DFT results

## MgIn2HfO6 [P-3m1], (11-20) surface, 3.5 Å film
HSE06@PBE results
theoretical bandgap energy: 3.59 eV

## indium(II) sulfide [C2/m]
PBEsol+D3(BJ) results
theoretical bandgap energy: 0.69 eV
lab value: InS (β, orthorhombic, Pnnm): band gap = 2.07 eV (indirect)

## indium(II) telluride, 2D slab
PBEsol results
theoretical bandgap energy: 1.15 eV

## Ni₂In₃ [P3̄m1], (0001) facet, 10.6-Å-thick slab
PBE results
theoretical bandgap energy: 0.00 eV

## Janus PtSSe [P3m1], 2D slab, 1L
LDA results
theoretical bandgap energy: 1.46 eV

## ordered Mg₀.₅Zn₀.₅O [P3m1], (112̄0) facet, 8.2-Å-thick slab
HSE06@PBE results
theoretical bandgap energy: 3.90 eV
lab value: Mg0.5Zn0.5O (alloy, P63mc): band gap = 4.5 eV (film)

## ZrTiN₂O [Cc]
PBEsol results
theoretical bandgap energy: 1.60 eV

## MgZnSn₂O₆ [R3]
WC results
theoretical bandgap energy: 1.75 eV

## AlIn₂Ga₃As₆ [Cm]
HSE06 results
theoretical bandgap energy: 0.91 eV

## ZrTiSi2 [P21/m], (100) surface, 5.1 Å film
r2SCAN results
theoretical bandgap energy: 0.00 eV

## HfTiGeSi₃, slab model of the (100) surface, thickness ≈ 9 Å, indices referred to the ordered cell, Sn substituted for the outermost Ge
PBE results
theoretical bandgap energy: 0.00 eV

## yttrium orthoniobate [P2/c]
SCAN results
theoretical bandgap energy: 3.77 eV
lab value: YNbO4 (C2/c): optical gap = 4.4 eV (luminescence excitation spectrum)

## MoSeTe [P3m1], 2D slab, 1L
GLLB-SC results
theoretical bandgap energy: 1.87 eV

## 2H-carborundum [P6₃mc], (101̄0) facet, 13.4 Å slab, dangling bonds saturated with H
LDA results
theoretical bandgap energy: 2.54 eV
lab value: bulk SiC (2H, P63mc): band gap = 3.2 eV

## GaBSb₂ [R3m], (112̄0) facet, 8.1-Å-thick slab
PBEsol results
theoretical bandgap energy: 0.37 eV

## B₄N₂PAs [P3m1], (112̄0) facet, 4.4-Å-thick slab
LDA results
theoretical bandgap energy: 0.00 eV

## TiGaSb [Fdd2], (1 0 0) facet, 3.9-Å-thick slab
LDA results
theoretical bandgap energy: 0.00 eV

## WSSe [R3m]
HSE06 results
theoretical bandgap energy: 1.36 eV
lab value: WSSe (R3m): optical gap = 1.84 eV (film, 1 layer, photoluminescence band centre)

## Al2O3 [R3m]
HSE06@PBE results
theoretical bandgap energy: 5.92 eV
lab value: Al2O3 (phase not stated): band gap = 8.8 eV (direct)

## AlIn₂GaAs₄ [P4̄2m]
PBEsol results
theoretical bandgap energy: 0.26 eV

## niobium monophosphide [I4₁md], (1 0 0) facet, 6.7-Å-thick slab
rev-vdW-DF2 results
theoretical bandgap energy: 0.00 eV
lab value: bulk NbP (I41md): band gap = 0 eV (a metal, no gap)

## Al₅P₃N₂ [R3m], (112̄0) facet, 3.6-Å-thick slab
PBEsol results
theoretical bandgap energy: 1.96 eV

## Fe2SeTe [P-6m2], (11-20) surface, 5.8 Å film
PW91 results
theoretical bandgap energy: 0.00 eV

## Janus SnSSe [P3m1], sheet, 5 layers
LDA results
theoretical bandgap energy: 0.27 eV
lab value: SnSSe (alloy, P-3m1): band gap = 1.59 eV (nanostructure, diffuse reflectance)

## Al2BAs3 [P3m1]
HSE06 results
theoretical bandgap energy: 1.03 eV

## PbSi₅C₆ [Cm]
PBEsol results
theoretical bandgap energy: 0.80 eV

## CsScF₄ [I4̄m2], (1 0 0) facet, 4.1-Å-thick slab
PBEsol results
theoretical bandgap energy: 6.11 eV

## tripotassium phosphide [P6₃/mmc], (101̄0) facet, 9.9-Å-thick slab
PBE results
theoretical bandgap energy: 0.00 eV

## TiGeSi [F222]
RPBE results
theoretical bandgap energy: 0.00 eV

## ordered In₀.₂₅Ga₀.₇₅Se [Cm], 2D slab, number of layers: 2
r²SCAN+D3(BJ) results
theoretical bandgap energy: 1.77 eV

## Pb5S4Se [C2/m]
r2SCAN results
theoretical bandgap energy: 0.70 eV

## In₂Au₃Sb₅ [R3m], (112̄0) facet, 6.7-Å-thick slab
WC results
theoretical bandgap energy: 0.00 eV